| Formula | Space group | Method | Result | measured |
|---|---|---|---|---|
| inverse spinel diiron nickel tetraoxide | Imma | optB86b-vdW | Ni spin magnetic moment m_s 1.35 μB; Fe spin magnetic moment m_s 3.49 μB | NiFe2O4 (Fd-3m): ordered moment = 2.22 μB (for Ni, octahedral site, neutron diffraction), ordered moment = 4.73 μB (for Fe, octahedral site, neutron diffraction) |
| half-Heusler LaPdBi | - | BLYP | E_f -1.02 eV/atom | - |
| scheelite-type potassium metaperiodate | - | HSE06, corrected for spin-orbit coupling | calculated smallest valence-to-conduction band separation at the same k-point 4.61 eV | - |
| CsCl-type thallous chloride | - | r2SCAN0 | frequency of the q = 0 transverse optical mode 43.2 cm^-1 | zone-centre TO phonon = 63 cm⁻¹ (infrared reflectivity oscillator fit) |
| tetragonal BaMn2P2 | I4/mmm | LDA | net spin moment 0.45 Bohr magnetons per atom | - |
| cubic GaV4S8 | - | vdW-DF2 | bulk elastic modulus 64 GPa | bulk modulus = 116.3 GPa (single crystal, 295 K, single-crystal synchrotron X-ray diffraction in a diamond anvil cell) |
| monoclinic europium orthophosphate | P21/c | PBEsol | V/N 11.8 A^3/atom | volume = 11.73 Å³/atom (diffraction) |
| cubic yttrium dialuminide | Fd-3m | PBEsol | C33 182 GPa; C44 59.9 GPa; C66 59.9 GPa | - |
| monoclinic cerium orthophosphate | - | LDA | Ce spin magnetic moment m_s 0.92 μB | - |
| ilmenite cobalt metatitanate | - | r2SCAN0 | calculated smallest valence-to-conduction band separation at the same k-point 4.96 eV | - |
| NaBH4 | P42/nmc | optB88-vdW | bulk elastic modulus 22 GPa | bulk modulus = 22.2 GPa (tetragonal) |
| matlockite-type bismuthyl bromide | - | PBEsol | lattice parameter along the a axis 3.907 angstrom; c-axis lattice parameter 8.298 angstrom | a = 3.915, c = 8.076 Å (tetragonal) |
| CrB-type niobium monoboride | - | PBE | E_f -0.80 eV/atom | - |
| AlB2-type uranium diboride | - | RPBE | E_f -0.59 eV/atom | formation enthalpy = -164.4 kJ/mol (298.15 K, fluorine combustion calorimetry) |
| La3CuGeSe7 | P63 | BEEF-vdW | V/N 26.6 A^3/atom | volume = 25.46 Å³/atom (diffraction) |
| tetragonal Cs2Ag2TiS4 | P42/mcm | HSE06+D3 | E_f -1.15 eV/atom | - |